In the lab, ZnTe (P63mc) shows a band gap of 2.3 eV (nanostructure, micro-photoluminescence of single nanowires at room temperature).
Q: What does PBE+D3 give for wurtzite ZnTe [P63mc]?
A: The calculated widest gap near the Fermi level is 1.266 eV and the calculated gap between filled and empty levels is 1.266 eV.

Experiment gives ZrO2 (P42/nmc) a band gap of 5.8 eV (tetragonal).
Q: What does WC give for tetragonal ZrO$_2$?
A: The calculated widest gap near the Fermi level is 3.970 eV and the calculated gap between filled and empty levels is 3.970 eV.

Q: What does HSE06@PBE give for the point defect Cl$_{\mathrm{O}}$ (site 4 of 4) in Na$_2$HPO$_4$ [P2$_1$] (1/16 substitution)?
A: The calculated widest gap near the Fermi level is 2.051 eV, the calculated gap between filled and empty levels is 2.011 eV, the net spin moment of the cell is 1 μB and the largest spin moment on one atom is 0.246 μB.

As measured, Mg0.25Zn0.75O (alloy, wurtzite, P63mc) has a band gap of 3.8 eV (film, 300 K, optical absorption).
Q: What does GGA-PBEsol give for MgZn$_3$O$_4$ [P3m1]?
A: The calculated widest gap near the Fermi level is 1.144 eV and the calculated gap between filled and empty levels is 1.144 eV.

Task: estimate the GGA-PBE result for the neutral point defect V$_{\mathrm{P}}$ in cristobalite-type BPO$_4$ (30 atoms per supercell).
Answer: calculated widest gap near the Fermi level 4.583 eV and calculated gap between filled and empty levels 0.000 eV

Q: What does GGA-PBEsol give for GeSi7 [P-43m]?
A: The calculated widest gap near the Fermi level is 0.310 eV and the calculated gap between filled and empty levels is 0.310 eV.

In experiments on undoped MgSiN2 (wurtzite-type superstructure, orthorhombic, Pna21), the band gap is 5.6 eV (powder, X-ray absorption and emission spectroscopy).
Q: What does BLYP+D3 give for the point defect Ga$_{\mathrm{Mg}}$ in chalcopyrite MgSiN$_2$ [I$\bar{4}$2d] (1/10 substitution)?
A: The calculated widest gap near the Fermi level is 3.593 eV and the calculated gap between filled and empty levels is 0.000 eV.

Q: What does r2SCAN+D3(BJ) give for MgSnO2 [P21/m]?
A: The calculated widest gap near the Fermi level is 2.439 eV and the calculated gap between filled and empty levels is 2.439 eV.

Task: estimate the HSEsol result for GeSi$_3$ [R3m].
Answer: calculated widest gap near the Fermi level 1.117 eV and calculated gap between filled and empty levels 1.117 eV

Q: What does GGA-PBE give for the neutral point defect V$_{\mathrm{Ga}}$ (site 2 of 3) in InGa$_6$AlN$_8$ [P$\bar{4}$2m] (32 atoms per supercell) (remark: doubtful: the moment doesn't fit the electron count, so bands are partly filled on this k-mesh)?
A: The calculated widest gap near the Fermi level is 0.422 eV and the calculated gap between filled and empty levels is 0.000 eV.

Task: estimate the HSE result for the neutral point defect V$_{\mathrm{Ba}}$ (site 2 of 2) in Ba$_3$HfTi$_2$O$_9$ [Pmm2] (30 atoms per supercell).
Answer: calculated widest gap near the Fermi level 2.401 eV, calculated gap between filled and empty levels 0.647 eV, net spin moment of the cell 2 μB and largest spin moment on one atom 0.668 μB

Q: What does r²SCAN give for AgTcO$_4$ [I4$_1$/a]?
A: The calculated widest gap near the Fermi level is 1.256 eV and the calculated gap between filled and empty levels is 1.256 eV.

Experimentally, unstrained ZrS2 (C6, P-3m1) has a band gap of 1.68 eV (indirect).
Task: estimate the GFN1-xTB (tight binding) result for ZrS2 [P-3m1] (under -4.5% of biaxial strain in the (0001) plane).
Answer: calculated widest gap near the Fermi level 0.452 eV and calculated gap between filled and empty levels 0.452 eV

Task: estimate the GGA-PBE result for a neutral Si-on-Ti antisite in TiSiC2 [R3m] (under -1% of biaxial strain in the (0001) plane (on the ordered crystal's own axes), 64-atom cell).
Answer: calculated widest gap near the Fermi level 1.284 eV and calculated gap between filled and empty levels 1.284 eV

In experiments on undoped Cu2ZnSnSe4 (I-4), the band gap is 1.0 eV (direct).
Q: What does GGA-PBE give for Ag substituting for Cu (site 1 of 2) in kesterite Cu2ZnSnSe4 [I-4] (1 in 8) (remark: doubtful: the k-points may have missed a band edge, or a crossing of bands)?
A: The calculated widest gap near the Fermi level is 0.486 eV and the calculated gap between filled and empty levels is 0.026 eV.

Q: What does PBE0 give for AgCdVO$_4$ [Pnma]?
A: The calculated widest gap near the Fermi level is 4.184 eV and the calculated gap between filled and empty levels is 4.184 eV.

As measured, undoped NiO (R-3m) has a band gap of 4.0 eV (powder, O K-edge x-ray emission and absorption).
Task: estimate the PBEsol0 result for Bi substituting for Ni in NiO [R-3m] (under -3% of biaxial strain in the (0001) plane, 1 in 14) (remark: doubtful: the moment doesn't fit the electron count, so bands are partly filled on this k-mesh).
Answer: calculated widest gap near the Fermi level 3.080 eV, calculated gap between filled and empty levels 0.000 eV, net spin moment of the cell 2.5 μB and largest spin moment on one atom 1.636 μB

Task: estimate the TPSS result for the neutral point defect V$_{\mathrm{Cd}}$ in CdMg$_3$O$_4$ [Pm] (32 atoms per supercell).
Answer: calculated widest gap near the Fermi level 1.889 eV and calculated gap between filled and empty levels 0.000 eV

Task: estimate the r²SCAN result for nadorite (PbSbO$_2$Cl).
Answer: calculated widest gap near the Fermi level 2.374 eV and calculated gap between filled and empty levels 2.374 eV

Q: What does r²SCAN give for the neutral point defect V$_{\mathrm{Lu}}$ in xenotime-type LuAsO$_4$ (48 atoms per supercell)?
A: The calculated widest gap near the Fermi level is 4.403 eV and the calculated gap between filled and empty levels is 0.000 eV.

Experimentally, undoped YNbO4 (monoclinic fergusonite, C2/c) has a band gap of 4.55 eV (powder, UV-vis diffuse reflectance).
Task: estimate the GGA-PBEsol result for the point defect N$_{\mathrm{O}}$ (4-fold site) in monoclinic YNbO$_4$ (12.5% N substitution).
Answer: calculated widest gap near the Fermi level 2.354 eV and calculated gap between filled and empty levels 0.237 eV

Q: What does HSE06@PBE give for the neutral point defect V$_{\mathrm{W}}$ (site 2 of 2) in MgZnW$_2$O$_8$ [P2] (24 atoms per supercell)?
A: The calculated widest gap near the Fermi level is 3.264 eV and the calculated gap between filled and empty levels is 1.364 eV.

Task: estimate the mBJ result for ordered In0.5Ga0.5AlO3 [No. 146].
Answer: calculated widest gap near the Fermi level 4.793 eV and calculated gap between filled and empty levels 4.793 eV

Task: estimate the HSE result for the neutral point defect Li$_{\mathrm{Zn}}$ (10-fold site) in Li$_2$Zn$_2$PAs [R3m] (in-plane biaxial strain of +1.2%, (0001) orientation (pseudocubic {111}), 24-atom simulation cell).
Answer: calculated widest gap near the Fermi level 1.652 eV and calculated gap between filled and empty levels 0.000 eV

Q: What does r2SCAN+D3(BJ) give for VS$_2$O$_8$ [R3]?
A: The calculated widest gap near the Fermi level is 0.811 eV and the calculated gap between filled and empty levels is 0.000 eV.

Q: What does r²SCAN give for a neutral P-on-As antisite (site 1 of 5) in In6PAs5 [P1] (24-atom cell)?
A: The calculated widest gap near the Fermi level is 0.278 eV and the calculated gap between filled and empty levels is 0.278 eV.

In experiments on undoped PbTe (cubic, Fm-3m), the band gap is 0.31 eV (298 K).
Task: estimate the GGA-PBEsol result for the point defect Sb$_{\mathrm{Te}}$ in rock-salt PbTe (1/16 substitution).
Answer: calculated widest gap near the Fermi level 0.536 eV and calculated gap between filled and empty levels 0.000 eV

Task: estimate the HSE06@PBE result for the neutral point defect V$_{\mathrm{S}}$ in Mo$_2$SSe$_3$ [P3m1] (24-atom supercell at -1% (0001) epitaxial strain).
Answer: calculated widest gap near the Fermi level 0.566 eV and calculated gap between filled and empty levels 0.566 eV

Q: What does PBE0@PBE give for the point defect Mg$_{\mathrm{Zn}}$ (site 3 of 5) in CdZn$_5$O$_6$ [P3m1] (20% Mg substitution)?
A: The calculated widest gap near the Fermi level is 2.908 eV and the calculated gap between filled and empty levels is 2.908 eV.

When undoped CdTe (F-43m) is measured, the band gap is 1.5 eV (bulk).
Task: estimate the GGA-PBE result for the neutral point defect V$_{\mathrm{Te}}$ in sphalerite-type CdTe (32 atoms per supercell).
Answer: calculated widest gap near the Fermi level 1.035 eV and calculated gap between filled and empty levels 1.035 eV

In the lab, undoped Ba2ZrTiO6 (alloy, Pm-3m) shows a band gap of 3.3 eV (diffuse reflectance).
Q: What does PBEsol+U give for the point defect N$_{\mathrm{O}}$ in Ba$_2$ZrTiO$_6$ [Fm$\bar{3}$m] (16.7% N substitution)?
A: The calculated widest gap near the Fermi level is 1.261 eV and the calculated gap between filled and empty levels is 0.000 eV.

Q: What does GGA-PBE give for Cl substituting for O (site 4 of 4) in Mg4Zn3O7 [C2/m] (1 in 21)?
A: The calculated widest gap near the Fermi level is 1.818 eV and the calculated gap between filled and empty levels is 0.000 eV.